Calculated properties

We ran RPBE on NbZrO₄ (#115) (remark: doubtful) and found that its near-Fermi-level density of states (DOS, window half-width ≈ 0.4 eV) is 0.515 states/eV per atom.
When a sheet of α-GeSe (Pnma) (1 layer) is calculated with DFT-LDA, the conduction band minimum below the vacuum level is 3.71 eV. In the lab, GeSe (Pnma) shows an electron affinity of 4.27 eV (ionisation energy less the band gap).
We ran DFT (PBE) on the (010) surface of monoclinic HfO2 (P21/c) (5.2 Å film) (remark: doubtful: the cell's symmetry or starting geometry may have kept it from a lower structure) and found that its conduction band minimum below the vacuum level is 2.06 eV. When HfO2 (phase not stated) is measured, the electron affinity is 2.5 eV.
We ran DFT (PBEsol) on CoFeSc₂O₆ (#146) and found that its volumetric mass density is 4.863 g/cm3, its average nearest-neighbor distance is 1.944 angstrom, its lattice constant a is 5.120 angstrom and its mean interatomic distance between scandium and its 6 nearest neighbouring atoms is 2.110 angstrom.
We ran AM05 on Pd₃NiMn₂Ge₃ (#38) and found that its calculated energy band gap is 0.00 eV.
When the arsenopyrite iron arsenic sulfide (001) surface (5.3 Å thick layer) is calculated with MACE-MPA-0 (machine-learned potential), the surface formation energy is 1.06 J m-2.
We ran r2SCAN meta-GGA on a Nb_Sn center (next to 3 S and 3 Se) in Sn₄S₅Se₃ (#160) (1-in-8 replacement) and found that its energy of substitution is -0.95 eV.
We ran DFT (PBEsol) on a freestanding sheet of skippenite (Bi₂Se₂Te) (#166) (2L) and found that its conduction band minimum below the vacuum level is 4.66 eV.